First-principles data

DFT (r2SCAN) gives TaMg$_{3}$S$_{4}$ [Cmmm] a calculated band-gap energy of 0.0 eV.
DFT (LDA) gives GeSc$_{2}$Se$_{2}$Te$_{2}$ [R$\bar{3}$m] a volume per atom of 27 Å³ per atom.
hybrid DFT (HSE06) gives aluminum monoxide (AlO) [Imm2] (-2% biaxial strain in the (010) plane) a longest Al–X distance (X = first-shell neighbor) of 1.795 Å and a lattice strain perpendicular to the (010) planes of 1.617 %.
DFT (r2SCAN) predicts that gamma-trititanium pentoxide has an a of 10.10 Å, a cell length b of 5.040 Å, a cell parameter along the c axis of 7.211 Å, a ρ$_{calc}$ of 4.368 g/cc, a nearest-neighbor distance averaged over all atoms of 1.946 Å and an angle between the a and c axes of the conventional cell of 112.2 deg. Measurements on Ti3O5 (C2/c) find a = 10.115, b = 5.074, c = 7.182 Å (on the paper's own axes) and a density of 4.35 g/cm³ (γ, monoclinic, X-ray density).
r2SCANh gives Sn2MgO3 [Pmn21] (-1% biaxial strain in the (001) plane) a strong-absorption edge at α = 10 × 10⁴ cm⁻¹ of 2.416 eV, a reflectivity R(λ = 589 nm) of 21.14 %, an index of refraction n for 589 nm light of 2.702, an extinction coefficient k at 589 nm of 0.009, an index of refraction n for 193 nm light of 1.670 and an extinction coefficient k at 193 nm of 0.897.
DFT (PBEsol) gives antifluorite magnesium germanide [Fm$\bar{3}$m] a volume per atom of 21 Å³ per atom.
DFT (r2SCAN) predicts that zinc telluride (ZnTe) [P4$_{2}$/mnm] (+1.5% shear strain between [110] and [001]) has a calculated band-gap energy of 1.9 eV. As measured, unstrained ZnTe (zinc blende, F-43m) has a band gap of 2.25 eV.
DFT (PBEsol) predicts that BaPb5ZrO8 [Immm] has a hole conductivity effective mass (directional harmonic mean) of 0.362 m_e.
DFT (LDA) predicts that Ge$_{2}$SeS$_{3}$ [Pmc2$_{1}$] has a volume per atom of 19 Å³ per atom.
SevenNet-0 (machine-learned potential) gives Cr$_{5}$V$_{3}$ [P4/mmm] a heat of formation of -0.1 eV per atom.
DFT (PBEsol) gives NbTiO$_{4}$ [I$\bar{4}$m2] (on the lattice of HfNbO4) a spin polarisation near the Fermi level of 80.02 % and a largest atomic spin magnetic moment of 0.509 μB.
vdW-DF gives Al$_{2}$Ga$_{6}$Se$_{5}$S$_{3}$ [P3m1] (at 2 GPa) a calculated E$_{g}$^dir of 1.633 eV.
DFT (PBEsol) predicts that Au$_{8}$TaZr [Cmmm] has a volume per atom of 17 Å³ per atom.
DFT (r2SCAN) gives In$_{6}$P$_{2}$AsSb$_{3}$ [P3m1] a volume per atom of 31 Å³ per atom.
DFT (PBEsol) gives Zn$_{5}$Ag [P4/mmm] (remark: without LO-TO splitting) a highest optical phonon frequency at Γ of 185 cm-1.
DFT (r2SCAN) predicts that Al$_{8}$Ga$_{4}$PtPdY$_{2}$ [I4/mmm] has an a of 5.899 Å, a cell parameter along the c axis of 16.65 Å, a ρ$_{calc}$ of 5.582 g/cc and a nearest-neighbor distance averaged over all atoms of 2.577 Å.